DFT results

Al3La9N2 (P-3m1) | r²SCAN | theoretical bandgap energy 0.00 eV
Zn2(BO3)(OH) (P21) | HSE06 | theoretical bandgap energy 5.05 eV [experiment: band gap 5.33 eV (powder, 295 K, diffuse reflectance)]
V2Mg2O7 (C2/m) | HSE06 | theoretical bandgap energy 4.16 eV
HfMg6O8 (Fm-3m) | DD-r2SCANH with spin-orbit coupling | theoretical bandgap energy 8.07 eV
ordered AlSb0.125P0.875 (F-43m) | HSE06 | theoretical bandgap energy 1.46 eV
perovskite TaKO3 | HSE06 | theoretical bandgap energy 3.59 eV [experiment: band gap 3.5 eV (perovskite, approximate)]
Bi4CsSe7 (C2/m) | HSE06 | theoretical bandgap energy 1.35 eV
CuAgSe4 (P21/m) | HSE06 | theoretical bandgap energy 0.00 eV
Mg2Sc6O (Fm-3m) | r²SCAN | theoretical bandgap energy 0.00 eV
In2Cu2Te3S (C2) | HSE06 with spin-orbit coupling | theoretical bandgap energy 0.82 eV
Sb2Se3O9 (P21/c) | HSE06 | theoretical bandgap energy 4.54 eV
ilmenite-type ZnTiO3 (R-3) | r2SCAN+rVV10 | theoretical bandgap energy 3.47 eV [experiment: band gap 3.06 eV]